Formula & Space group & Theory & Remark & Result & experiment \\
\hline
GeSiS3 & #14 & HSE06+D3 & relaxed again to an a axis 10% shorter than its try's & Heyd–Scuseria–Ernzerhof (HSE06) bulk modulus B 30 GPa; shear modulus G 17.6 GPa; E (HSE06) 44 GPa & - \\
YInTe2 & R-3m & HSE & - & Heyd–Scuseria–Ernzerhof (HSE06) bulk modulus B 31 GPa; elastic shear modulus μ at the HSE06 level 20 GPa; E (HSE06) 49 GPa & - \\
La2SiO2 & #139 & HSE & - & Heyd–Scuseria–Ernzerhof (HSE06) bulk modulus B 59 GPa; elastic shear modulus μ at the HSE06 level 30.6 GPa; E (HSE06) 78 GPa & - \\
K6Na2MnW6O24·12H2O & #166 & HSE & - & Heyd–Scuseria–Ernzerhof (HSE06) bulk modulus B 33 GPa; elastic shear modulus μ at the HSE06 level 12 GPa; E (HSE06) 32 GPa & - \\
perovskite potassium trifluorozincate & - & HSE & - & Heyd–Scuseria–Ernzerhof (HSE06) bulk modulus B 77.5 GPa; elastic shear modulus μ at the HSE06 level 37 GPa; E (HSE06) 97 GPa & bulk modulus 79.97 GPa (perovskite, 295 K, adiabatic, ultrasonic pulse), shear modulus 39.2 GPa (perovskite, 295 K, Hill average of measured single-crystal constants, ultrasonic pulse) \\
alpha-CuV2O6 & P-1 & HSE & relaxed again to a volume 23% larger than its try's & Heyd–Scuseria–Ernzerhof (HSE06) bulk modulus B 42 GPa; elastic shear modulus μ at the HSE06 level 31 GPa; E (HSE06) 75 GPa & - \\
half-Heusler LiCdAs & #216 & HSE & - & Heyd–Scuseria–Ernzerhof (HSE06) bulk modulus B 52.4 GPa; elastic shear modulus μ at the HSE06 level 34 GPa; E (HSE06) 85 GPa & - \\
TaRuSb & #216 & HSE & - & Heyd–Scuseria–Ernzerhof (HSE06) bulk modulus B 201 GPa; elastic shear modulus μ at the HSE06 level 84 GPa; E (HSE06) 222 GPa & - \\
Cu2CdSnTe3S & #8 & HSE06+D3 & - & Heyd–Scuseria–Ernzerhof (HSE06) bulk modulus B 59 GPa; elastic shear modulus μ at the HSE06 level 22 GPa; E (HSE06) 58 GPa; average acoustic velocity 2.123 km/s; lowest shear modulus over all planes and directions 12.8 GPa & - \\
rhombohedral germanium monotelluride & - & HSE & - & Heyd–Scuseria–Ernzerhof (HSE06) bulk modulus B 35 GPa; elastic shear modulus μ at the HSE06 level 27 GPa; E (HSE06) 64 GPa & bulk modulus 38.7 GPa (rhombohedral, ceramic, 300 K, derived from ultrasonic sound velocities), shear modulus 20 GPa (resonant ultrasound spectroscopy at room temperature), Young's modulus 50.9 GPa (resonant ultrasound spectroscopy at room temperature) \\
Ca2Sb & #139 & HSE & - & Heyd–Scuseria–Ernzerhof (HSE06) bulk modulus B 37 GPa; elastic shear modulus μ at the HSE06 level 29 GPa; E (HSE06) 69 GPa & - \\
Ag2Al2Te3S & C2 & HSE06+D3 & - & Heyd–Scuseria–Ernzerhof (HSE06) bulk modulus B 55 GPa; elastic shear modulus μ at the HSE06 level 17 GPa; E (HSE06) 47 GPa; average acoustic velocity 2.038 km/s; lowest shear modulus over all planes and directions 9.6 GPa & - \\